First-principles data

α-AuTi$_{3}$ by DFT-PBEsol => lowest optical-branch frequency at the BZ center (negative for an imaginary mode) 149.0 cm^-1
Cs$_{2}$CaBrClI$_{2}$ [Immm] by DFT (LDA) => direction-averaged optical dielectric constant 3.088, zero-frequency electronic refractive index (directional average) 1.757
AgAl [P42/mmc] by TPSS => V/N 16 A^3/atom; vs experimental value: AgAl (R-3m): volume = 17.18 Å³/atom (diffraction)
TaNb$_{4}$N$_{5}$ [P$\bar{6}$m2] by mBEEF => average DOS within approximately ±0.2 eV of the Fermi level 0.079 states/eV per atom
YbRu$_{2}$P$_{2}$ [I4/mmm] by BEEF-vdW => ΔE$_{f}$ -1.0 eV atom⁻¹
Nb$_{2}$AsP [Pmc2$_{1}$] by hybrid DFT (HSE06) => ΔE$_{f}$ -0.9 eV atom⁻¹
Co$_{2}$AlSi$_{2}$ [P$\bar{3}$m1] by PET-OMat-S (machine-learned potential) (remark: without LO-TO splitting) => highest Γ-point phonon frequency 421 cm^-1
V$_{3}$Cr$_{7}$W$_{2}$ [Immm] by DFT (r2SCAN) => average DOS within approximately ±0.4 eV of the Fermi level 0.595 states/eV per atom, highest Gamma-point phonon wavenumber of the calculated cell 339.1 cm^-1, formation energy referenced to the Fm$\bar{3}$m phases of VW$_{3}$ and VCr$_{3}$ 13.37 meV atom⁻¹
Sr$_{2}$NbO$_{4}$ [I4/mmm] by MACE-MPA-0 (machine-learned potential) (remark: without LO-TO splitting) => highest Γ-point phonon frequency 556 cm^-1
CaPtN [P4/mmm] by DFT (r2SCAN) => average DOS within approximately ±0.2 eV of the Fermi level 0.317 states/eV per atom, ⟨v$_{F}$⟩ 7.980 10⁵ m/s, direction-averaged ω$_{p}$ 5.685 eV, ab-plane unscreened plasma frequency 1.697 eV, unscreened plasma frequency along c 9.550 eV, (ρλ)_avg over directions 12.27 10⁻¹⁶ Ω m²
TiSe$_{2}$ [R$\bar{3}$m] by r2SCAN+rVV10 => average DOS within approximately ±0.2 eV of the Fermi level 0.228 states/eV per atom, ⟨v$_{F}$⟩ 3.542 10⁵ m/s
KMg3ZnPAs2 [Pmm2] by DFT-PBEsol => lowest optical-branch frequency at the BZ center (negative for an imaginary mode) 24.92 cm^-1